SiC (P63/mmc); PBEsol; a-axis length 2.859 Å; c lattice constant 4.743 Å; density 3.966 g/cm³; average nearest-neighbor distance ⟨d$_{NN}$⟩ 2.032 Å; minimum nearest-neighbour distance 2.032 Å [lab value: SiC (2H wurtzite, P63mc): density = 3.2 g/cm³ (single crystal, X-ray density, X-ray diffraction)]
BaTe3 (P-421m); PBEsol; a-axis length 7.882 Å; c lattice constant 4.245 Å; density 6.550 g/cm³; average nearest-neighbor distance ⟨d$_{NN}$⟩ 3.131 Å; mean interatomic distance between tellurium and its 2 nearest neighbouring atoms 3.016 Å [lab value: a = 7.915, c = 4.43 Å]
TaNbAsP (Imm2, No. 44); PBE; a-axis length 3.390 Å; b-axis length 3.417 Å; c lattice constant 11.61 Å; density 9.380 g/cm³; average nearest-neighbor distance ⟨d$_{NN}$⟩ 2.564 Å; minimum nearest-neighbour distance 2.534 Å
Mo$_3$SnTe$_8$ (Pm, No. 6); PBE+D3(BJ); a-axis length 6.316 Å; b-axis length 3.515 Å; c lattice constant 13.70 Å; density 7.796 g/cm³; average nearest-neighbor distance ⟨d$_{NN}$⟩ 2.773 Å; cell angle beta (conventional cell) 90.86 °
Fe2Co3Ni3 (P4mm), Ru substituting for Fe (next to 4 Co and 8 Ni), 12.5% Ru; PBEsol; a-axis length 3.496 Å; c lattice constant 6.976 Å; average distance from the dopant site to its 12 nearest neighbors 2.487 Å; ΔV$_{atom}$/V$_{atom}$ 0.790 %
ferroelectric orthorhombic hafnium dioxide; PBE; a-axis length 5.294 Å; b-axis length 5.069 Å; c lattice constant 5.101 Å
BaCaAl8 (Cmmm), Rb substituting for Ba, 1 in 4; PBE; a-axis length 6.292 Å; b-axis length 11.36 Å; c lattice constant 6.291 Å; average distance from the dopant site to its 16 nearest neighbors 3.512 Å; ΔV$_{atom}$/V$_{atom}$ -0.020 %
Nb$_2$WMo$_2$ (R$\bar{3}$m, No. 166); PBEsol; a-axis length 4.504 Å; c lattice constant 13.79 Å; density 11.54 g/cm³; average nearest-neighbor distance ⟨d$_{NN}$⟩ 2.733 Å; minimum nearest-neighbour distance 2.721 Å
WGeSi (P4/mmm, No. 123); PBEsol; a-axis length 3.255 Å; c lattice constant 8.009 Å
gold, film with its surfaces parallel to the (111) planes, film thickness ~7 Å; PBEsol; a-axis length 2.902 Å; average nearest-neighbor distance ⟨d$_{NN}$⟩ 2.875 Å; thickness between the outermost atoms 4.673 Å
Ti$_4$InAlC$_2$ (P$\bar{6}$m2, No. 187); LDA; a-axis length 3.050 Å; c lattice constant 13.69 Å
MoSn3O8 (Cmmm), P substituting for O (site 1 of 3), 12.5% P; PBEsol; a-axis length 7.511 Å; b-axis length 6.771 Å; c lattice constant 6.586 Å; average distance from the dopant site to its 3 nearest neighbors 2.527 Å; ΔV$_{atom}$/V$_{atom}$ 15.83 %